{"compound": "SiMnSe4", "space_group": "C2/m", "system": "+1% biaxial strain in the (100) plane", "method": "rVV10", "V/N [Å^3/atom]": 21.7}
{"compound": "orthorhombic Cs2MnF4", "space_group": "Fmmm", "method": "MACE-MPA-0+D3(BJ) (machine-learned potential)", "V/N [Å^3/atom]": 20.5}
{"compound": "Cu2NiSn", "space_group": "P4/mmm", "system": "-3% uniaxial strain along [110]", "method": "hybrid DFT (HSE06)", "V/N [Å^3/atom]": 13.5, "measured": "unstrained Cu2NiSn (Fm-3m): volume 13.26 Å³/atom (diffraction)"}
{"compound": "C14 TiCr2", "system": "-2% biaxial strain in the (0001) plane", "method": "MS1", "V/N [Å^3/atom]": 12.8, "measured": "unstrained TiCr2 (P63/mmc): volume 14.05 Å³/atom (diffraction)"}